| crystal | space group | system | functional | remark | result | measured |
|---|---|---|---|---|---|---|
| cubic BaCl2 | Fm-3m | - | HSE06@PBE | - | calculated energy band gap 6.74 eV | - |
| ordered RuGe0.25Si0.75 | R3 | - | PET-OMat-S (machine-learned potential) | - | C44 74.87 GPa | - |
| InYAs2N4 | P-4m2 | - | DFT-PBE | - | calculated density 6.351 g/cm^3; ⟨dNN⟩ 2.129 Å; cell length a 4.693 Å; lattice parameter c 4.863 Å; average As-site bond length (3 nearest neighbors) 2.197 Å | - |
| PbZnTe2 | P-4m2 | - | LAK | - | CBM effective mass 0.24 m₀ | - |
| ordered HgS0.5Se0.5 | Cm | - | PBE+D3(BJ) | - | calculated energy band gap 0.00 eV | - |
| Cs3NiCl5 | I4/mcm | - | SevenNet-l3i5+D3(BJ) (machine-learned potential) | - | cell volume per atom 33.6 Å3/atom | - |
| ordered Sc0.5In0.5N | Pmn21 | +2.4% uniaxial strain along [001], other dimensions held | DFT-PBEsol | without LO-TO splitting | ω_max(Γ) 604 cm⁻¹ | - |
| Co2Fe2Ru2O9 | P-3c1 | - | PBE+U | - | cell volume per atom 10.5 Å3/atom | - |
| Mo2N | I41/amd | +1.5% uniaxial strain along [100] | rev-vdW-DF2 | - | DOS near EF (about ±0.2 eV) 0.665 states/eV per atom | - |
| chalcopyrite CuAlSe2 | I-42d | +1.5% biaxial strain in the (001) plane | DFT-PBEsol | doubtful | average high-frequency dielectric constant 8.350; zero-frequency electronic refractive index (directional average) 2.890 | unstrained CuAlSe2 (I-42d): electronic permittivity 6.3 (298 K, from refractive index squared); unstrained CuAlSe2 (chalcopyrite, I-42d): refractive index 2.6 |
| Ba2HfPbO6 | P4/mmm | at 2.5 GPa | PET-OMAD-S (machine-learned potential) | - | cell volume per atom 14.8 Å3/atom | - |
| ordered Hf0.4Zr0.6O2 | R-3m | - | SevenNet-l3i5+D3(BJ) (machine-learned potential) | - | C44 136.2 GPa; VRH Poisson's ratio 0.323; longitudinal wave speed cL in a polycrystal 6.846 km/s; speed of sound (shear waves, polycrystal) 3.500 km/s; Debye temperature from elastic constants 524.8 K | - |
| BiVTe4 | P2/m | - | PBE+D3(BJ) | - | calculated density 7.524 g/cm^3; ⟨dNN⟩ 2.754 Å; cell length a 5.935 Å; unit-cell parameter b 3.787 Å; lattice parameter c 7.592 Å; conventional unit cell angle β 94.90 deg | - |
| Ca2V2O7 | P-1 | - | PBE+U | - | cell length a 6.762 Å; unit-cell parameter b 7.087 Å; lattice parameter c 7.151 Å | a = 6.668, b = 6.923, c = 7.018 Å (powder XRD, on the paper's own axes) |
| TiCoSi | Pnma | - | DFT-PBE | - | DOS near EF (about ±0.4 eV) 0.792 states/eV per atom | - |
| WMo3S3Te5 | Pm | -0.8% biaxial strain in the (001) plane | DFT-PBEsol | - | directional harmonic mean hole mass ⟨1/mh*⟩⁻¹ 1.989 m₀ | - |
| NaCu4CrF12 | Cmmm | - | DFT-r2SCAN | - | max. atomic spin moment ms 2.880 Bohr magnetons | - |
| Hf3Ni2Si3 | Cmcm | -0.8% biaxial strain in the (010) plane | DFT-r2SCAN | - | maximum first-shell bond length around nickel 2.384 Å; strain perpendicular to the (010) plane 0.848 % | - |
| VNbO4 | I-4m2 | spins alternating (110) planes | PBE+rVV10L | - | max. atomic spin moment ms 1.393 Bohr magnetons | - |
| Zr2Fe3Ga | P63/mmc | - | DFT-PBE | - | calculated energy band gap 0.00 eV | - |
| NbMo2N3 | P63/mmc | - | DFT (LDA) | - | DOS near EF (about ±0.4 eV) 0.447 states/eV per atom | - |
| Ag2Nb4O11 | C2/m | - | DFT-PBEsol | doubtful | CBM effective mass 1.26 m₀ | - |
| ordered W0.5Mo0.5O3 | P4mm | -1% biaxial strain in the (001) plane | DFT (LDA) | doubtful: the gap is so narrow that the bands may be crossed or inverted | calculated energy band gap 0.02 eV | - |
| GdLuBr6 | - | freestanding sheet | DFT-HSE06 | - | VBM depth below vacuum 8.40 eV | - |